Computed values

## AsTe in No. 225, +1.6% uniaxial strain along [111]
PBE+D3 results
average volume per atom: 26.0 Å³ per atom

## MnMoN2 in P-6m2, at 3 GPa
PBEsol results
average volume per atom: 8.9 Å³ per atom

## Ag5AsBr2 in No. 166, at 0.5 GPa
PBEsol results
average volume per atom: 22.0 Å³ per atom

## CoPt2Ni in No. 8
EAM (force field) results
average volume per atom: 12.7 Å³ per atom

## NaYbS2 in R-3m, -2% uniaxial strain along [0001]
PBEsol results
average volume per atom: 21.0 Å³ per atom
measured: unstrained NaYbS2 (R-3m): volume 22.07 Å³/atom (diffraction)

## alpha-cristobalite SiO2 in P41212
LDA results
average volume per atom: 14.0 Å³ per atom
measured: volume 14.35 Å³/atom (diffraction)

## 2H-silicon carbide, -1% biaxial strain in the (0001) plane
Tersoff (force field) results
average volume per atom: 10.2 Å³ per atom
measured: unstrained SiC (P63mc): volume 10.34 Å³/atom (diffraction)

## Li2SbNbO6 in R-3
PBEsol results
average volume per atom: 10.5 Å³ per atom